Calculated properties

DFT-PBEsol gives ordered Si$_{0.5}$Ge$_{0.2}$Sn$_{0.3}$ in R3m (at 3 GPa) a volume of 23.4 Å³/atom. DFT-PBE predicts that Mn$_3$Cu$_3$ZnAl$_5$ in P4mm has a density of states within about 0.4 eV of the Fermi level of 0.439 states/eV per atom, a spin polarisation near the Fermi level of -18.40 % and a largest spin moment on one atom of 2.310 μB. In the lab, unstrained MgTe (P63mc) shows a volume of 33.00 Å³/atom (diffraction). DFT-PBE gives wurtzite MgTe (+1% biaxial strain in the (0001) plane) a volume of 34.9 Å³/atom. DFT-PBE gives Ga$_4$Sb$_3$Bi in P-43m a lattice constant a of 6.272 Å, a density of 5.741 g/cm³, a mean distance to the nearest neighbour of 2.710 Å, a shortest distance from Ga to its first shell of neighbours of 2.703 Å and a longest distance from Ga to its first shell of neighbours of 2.756 Å. DFT-PBEsol gives half-Heusler ScNiSb in F-43m a bulk modulus of 115 GPa. Experimentally, LaS (Fm-3m) has a volume of 25.08 Å³/atom (diffraction). DFT (LDA) predicts that rock-salt LaS in Fm-3m has a volume of 24.2 Å³/atom. DFT-PBEsol gives Fe2CoMn in R-3m (remark: doubtful) a formation energy of 0.04 eV/atom. DFT (LDA) gives Ba$_4$BiSb in I4mm (-2.4% biaxial strain in the (001) plane) a density of states within about 0.2 eV of the Fermi level of 0.606 states/eV per atom, an energy relative to the unstrained cell of 7.835 meV/atom and a mean in-plane stress, positive in tension of -1.393 GPa. DFT-PBEsol predicts that PbTa$_2$O$_6$ in Pnma (+1.6% uniaxial strain along [001], other dimensions held) has a mean distance to the nearest neighbour of 2.017 Å, a shortest distance from Pb to its first shell of neighbours of 2.570 Å and a longest distance from Pb to its first shell of neighbours of 2.761 Å. PBE+D3(BJ) gives ordered AlSe$_{0.75}$S$_{0.25}$ in P3m1 (+0.8% biaxial strain in the (0001) plane) an energy relative to the unstrained cell of 1.043 meV/atom and a mean in-plane stress, positive in tension of 0.919 GPa. DFT-PBE gives VMoCo2Si2 in P-4m2 a lattice constant a of 3.876 Å, a lattice constant c of 5.487 Å, a density of 6.466 g/cm³, a mean distance to the nearest neighbour of 2.370 Å, a shortest distance from V to its first shell of neighbours of 2.363 Å and a longest distance from V to its first shell of neighbours of 2.363 Å. HSEsol predicts that a sheet of HfSe2 has an electron affinity of 4.84 eV.